DFT results

SnCSi (Imm2) (+2.4% biaxial strain in the (001) plane, other dimensions held) was studied in r2SCAN, where its lowest optical-branch frequency at the BZ center (negative for an imaginary mode) equals 93.76 1/cm.
dimanganese boride (Mn2B) (No. 140) (on the lattice of Co2B) was studied in CHGNet 0.3.0 (machine-learned potential), where its lowest optical-branch frequency at the BZ center (negative for an imaginary mode) equals -382.5 1/cm.
CoNi3In4 (No. 229) was studied in PBEsol, where its N(E) within ~0.2 eV of EF equals 0.645 states/eV per atom, its spin polarization P close to the Fermi level equals -37.78 %, its shear modulus (VRH average) equals 40.90 GPa, its E_VRH equals 111.5 GPa, its single-crystal elastic constant C11 equals 159.8 GPa and its single-crystal elastic constant C12 equals 124.9 GPa.
Within r2SCAN, Ca2GaSn (No. 38) is found to have a volume of 28.3 Å³ per atom.
KMgPCl6 (No. 149) was studied in HSE06+BSE, where its binding energy of the lowest Q = 0 exciton equals 0.971 eV, its E_opt (first bright exciton) equals 3.154 eV and its n(589 nm) with excitonic effects equals 2.140.
Within TPSS, In3Ga2Al2P7 (I-4m2) is found to have a calculated direct gap Eg,dir of 1.429 eV.
Cd3Zn2S4Se (No. 160) was studied in PBEsol (remark: without LO-TO splitting), where its highest optical phonon frequency at Γ equals 330 1/cm.
zinc blende cadmium telluride (No. 216) was studied in r2SCAN (remark: doubtful), where its average high-frequency dielectric constant equals 7.527, its κl,avg (300 K) equals 6.410 W/(m K), its average κL at 300 K (isotopically pure) equals 6.548 W/(m K) and its n∞ (orientational average) equals 2.744. Experimentally, CdTe (F-43m) has an electronic permittivity of 7.1, a thermal conductivity of 7.5 W/(m K) (300 K) and a refractive index of 2.74 (single crystal, average index).
NaAgGa2Te4 (No. 82) was studied in TPSSh, where its volume equals 32.8 Å³ per atom.
CrAl4 (Im-3m) was studied in PBEsol, where its lowest optical-branch frequency at the BZ center (negative for an imaginary mode) equals -44.14 1/cm.
Within LDA, Ba4Mg3ZnAl2 (No. 8) is found to have a N(E) within ~0.4 eV of EF of 0.744 states/eV per atom and a formation energy referenced to the Immm phases of Ba2Zn2Al and Ba2Mg2Al of 11.98 meV/atom.
RbLi2CuS2 (I4/mmm) was studied in MACE-MPA-0 (machine-learned potential), where its volume equals 22.7 Å³ per atom.
Within PBEsol, Na2LaO6I (R-3) is found to have a lowest optical-branch frequency at the BZ center (negative for an imaginary mode) of 97.98 1/cm, an average high-frequency dielectric constant of 3.731, a n∞ (orientational average) of 1.931 and a double refraction (ne − no) of -0.005.
Within evGW0@r2SCAN, CsRbHOCl (No. 1) is found to have a calculated direct gap Eg,dir of 6.099 eV.
Within PBEsol, Cu2SnSeTe2 (No. 36) is found to have a B0 of 57 GPa.
YPdAs (No. 216) was studied in TPSS, where its E_f equals -1.07 eV/atom.
ScInS3 (No. 11) (+0.75% uniaxial strain along [010]) was studied in GLLB-SC, where its calculated electronic band gap equals 3.34 eV.
Within r2SCAN+D3(BJ), calcium scandate (CaSc2O4) (No. 227) is found to have an average electron effective mass of 0.87 m_0.
zinc blende beryllium telluride (+1.2% biaxial strain in the (110) plane) was studied in HSE12s, where its calculated electronic band gap equals 2.62 eV. Measurements on unstrained BeTe (F-43m) find a band gap of 2.8 eV.
La2CdCu (No. 123) (on the lattice of La2AgCu) was studied in r2SCAN, where its N(E) within ~0.2 eV of EF equals 0.861 states/eV per atom, its mean Fermi velocity ⟨vF⟩ equals 3.856 10⁵ m/s, its orientationally averaged unscreened plasma frequency equals 4.227 eV, its ħω_p,ab equals 4.207 eV, its Drude plasma energy ħω_p along the c axis equals 4.266 eV and its ⟨ρλ⟩ (orientational average) equals 14.05 10⁻¹⁶ Ω m².
YNiSi (No. 129) was studied in HSE06, where its E_f equals -0.84 eV/atom.
Within HSE06, LaPtNiGa (No. 160) is found to have an E_f of -0.86 eV/atom.
Within HSE06, TaIrCu (Imm2) is found to have a lowest optical-branch frequency at the BZ center (negative for an imaginary mode) of 110.4 1/cm.
Within LAK, LaAg3Si2 (No. 65) (remark: doubtful: it includes the strain energy of another functional's geometry) is found to have an E_f of -0.01 eV/atom.